Compound	Symmetry	System	Functional	Remark	Mean atomic volume [Å³/atom]	lab value
NbS$_2$H	No. 160	-	SevenNet-0+D3(BJ) (machine-learned potential)	-	15.7	-
Y$_3$ZnN	No. 123	-	DFT-PBEsol	-	20.2	-
Ir$_3$NiAu	No. 10	1/1 SL	PET-OMat-S (machine-learned potential)	-	14.5	-
BaLi$_2$O$_2$	No. 141	-	DFT-r2SCAN	-	15.8	-
CsRbAgCuTe$_2$	No. 156	1/1 SL	DFT-PBEsol	-	33.4	-
NbIr$_3$	No. 194	-	DFT-PBEsol	-	14.6	NbIr3 (Pm-3m): volume = 14.75 Å³/atom (diffraction)
Pt3Au	Pm-3m	-	LAK	-	16.8	-
KCuC$_2$	No. 123	-	DFT-HSE06	-	23.2	KCuC2 (P42/mmc): volume = 22.92 Å³/atom (diffraction)
RbZnAs	No. 194	-	optB88-vdW	-	29.1	-
MnFeNi4Ga2	P4/mmm	-	MACE-MPA-0 (machine-learned potential)	-	12.1	-
rock-salt lead monoselenide	No. 225	-	DFT-r2SCAN	-	29.5	volume = 28.45 Å³/atom (120 K, diffraction)
Ag$_2$AlGaO$_4$	No. 187	2/2 SL	OFR2	-	11.4	-
Sc$_3$Ru$_2$Co	No. 123	-	DFT-PBEsol	-	15.4	-
CaCdP	No. 12	-	PET-OMat-S (machine-learned potential)	-	24.7	-
ScGaN$_2$	No. 26	-	MACE-MPA-0 (machine-learned potential)	-	13.1	-
t-zirconium oxide	-	-	DFT-PBEsol	-	11.1	volume = 11.16 Å³/atom (diffraction)
TiMnCo$_4$Sn$_2$	No. 129	2/2 SL	DFT-PBEsol	-	13.2	-
LaZnSi	No. 109	-	PET-MAD-S 1.6 (machine-learned potential)	-	22.6	-
ZrTi$_2$NiSi$_4$	No. 6	-	SevenNet-0 (machine-learned potential)	-	15.8	-
YSc$_2$Pd$_3$	No. 123	-	DFT-r2SCAN	-	19.1	-
LiLa2AuO2S2	P-4m2	-	MACE-MPA-0+D3(BJ) (machine-learned potential)	-	17.3	-
KFeO$_3$	No. 221	-	DFT-PBEsol	-	10.8	-
Mn2CoIrPt4	P4/mmm	2 + 2 superlattice	PET-OMat-S (machine-learned potential)	not the ground state	14.2	-
TiMnV$_4$Mo$_2$	No. 59	2/2 SL	DFT-PBEsol	-	13.5	-
Sc$_3$Pt$_2$	No. 164	-	r²SCAN+SOC	-	20.2	-
TiAlRu	No. 47	1/1 SL	MACE-MPA-0 (machine-learned potential)	-	14.6	-
tungsten hemiboride	No. 140	-	DFT-r2SCAN	-	12.3	volume = 12.26 Å³/atom (diffraction)
AlGaTeSSe	No. 7	2/2 SL	PET-OMAD-S (machine-learned potential)	-	28.1	-
Y2Pt4PbGe	P-6m2	2 + 2 superlattice	DFT-r2SCAN	-	19.9	-
ScCo$_2$AlGa	No. 65	1/1 SL	DFT-r2SCAN	-	14.9	-
CsGdSeS	No. 13	2/2 SL	DFT-PBEsol	-	30.2	-
SrYLuH$_8$	No. 25	2/2 SL	SOGGA	-	13.7	-